## Ga5In3As8 (space group P1)
HSE06 results
computed widest band gap in the vicinity of the Fermi level: 0.823 eV
computed energy separation between the highest filled and lowest empty states: 0.823 eV

## rhombohedral bismuth(III) selenide, vanadium substitutional on Bi, substituted fraction x = 1/14
HISS results
remark: doubtful
computed widest band gap in the vicinity of the Fermi level: 1.165 eV
computed energy separation between the highest filled and lowest empty states: 1.165 eV
lab value: undoped Bi2Se3 (tetradymite, R-3m): band gap = 0.27 eV (298 K)

## rock-salt PbSe (space group Fm-3m), Na substituting for Pb, 6.25% Na
r2SCAN+rVV10 results
computed widest band gap in the vicinity of the Fermi level: 0.475 eV
computed energy separation between the highest filled and lowest empty states: 0.000 eV
lab value: undoped PbSe (Fm-3m): band gap = 0.26 eV (295 K, optical absorption edge)

## Cu2CdGeS2Te2 (space group Fmm2)
HSE06 results
computed widest band gap in the vicinity of the Fermi level: 0.831 eV
computed energy separation between the highest filled and lowest empty states: 0.831 eV

## BiRb2CsF6 (space group R3), neutral interstitial H atom, cell size N_atoms = 40
HSE06 results
remark: doubtful: a hybrid seldom loses a moment, so this one has probably kept a false state from its start
computed widest band gap in the vicinity of the Fermi level: 4.035 eV
computed energy separation between the highest filled and lowest empty states: 0.000 eV
total spin magnetic moment of the cell: 0.000 μB
maximum local spin moment: 0.000 μB

## GSO (gadolinium oxyorthosilicate), Al substitutional on Si, substituted fraction x = 1/4
HSE06 results
computed widest band gap in the vicinity of the Fermi level: 4.984 eV
computed energy separation between the highest filled and lowest empty states: 1.070 eV
total spin magnetic moment of the cell: 55 μB
maximum local spin moment: 6.941 μB
lab value: undoped Gd2SiO5 (P21/c): band gap = 5.95 eV

## Ge4SSe3, Ga substituting for Ge (site 3 of 4) in a sheet, 1 in 16
HSE06 results
computed widest band gap in the vicinity of the Fermi level: 0.574 eV
maximum local spin moment: 0.240 μB

## cubic BaZrO3 (space group Pm-3m), Cr substituting for Zr, 12.5% Cr
B1WC results
computed widest band gap in the vicinity of the Fermi level: 2.487 eV
computed energy separation between the highest filled and lowest empty states: 0.000 eV
total spin magnetic moment of the cell: 2 μB
maximum local spin moment: 2.129 μB
lab value: undoped BaZrO3 (perovskite, Pm-3m): band gap = 5.0 eV (powder, optical spectroscopy)

## In2ScYN4 (space group P2/m), neutral antisite Y on the Sc sublattice, cell size N_atoms = 32
r2SCAN+D3(BJ) results
computed widest band gap in the vicinity of the Fermi level: 2.312 eV
computed energy separation between the highest filled and lowest empty states: 2.312 eV

## CdS (space group P1)
HSE06 results
computed widest band gap in the vicinity of the Fermi level: 2.237 eV
computed energy separation between the highest filled and lowest empty states: 2.237 eV
lab value: CdS (P63mc): band gap = 2.4 eV (295 K)

## Mg2Pb5S5Se2 (space group Cm), P substituting for S (site 5 of 5), 1 in 15
r2SCAN+rVV10 results
computed widest band gap in the vicinity of the Fermi level: 0.321 eV
computed energy separation between the highest filled and lowest empty states: 0.000 eV

## CaP2N4 (space group Cc)
DD-RSH-CAM results
computed widest band gap in the vicinity of the Fermi level: 6.171 eV
computed energy separation between the highest filled and lowest empty states: 6.171 eV

## LuLiSTe (space group P3m1), Cl substitutional on Te, substituted fraction x = 1/9
DD-RSH-CAM results
computed widest band gap in the vicinity of the Fermi level: 2.310 eV
maximum local spin moment: 0.080 μB

## Sr2OPo (space group P4/nmm)
HSE06 results
computed widest band gap in the vicinity of the Fermi level: 2.638 eV
computed energy separation between the highest filled and lowest empty states: 2.638 eV

## BaNiSe2O8 (space group R-3), neutral O vacancy (4-fold site), 36-atom cell
r2SCAN+rVV10 results
computed widest band gap in the vicinity of the Fermi level: 2.817 eV
computed energy separation between the highest filled and lowest empty states: 2.817 eV

## Ag3PSe4 (space group Pmn21), Cr substitutional on P, substituted fraction x = 1/4
r2SCAN+rVV10 results
computed widest band gap in the vicinity of the Fermi level: 0.523 eV
computed energy separation between the highest filled and lowest empty states: 0.000 eV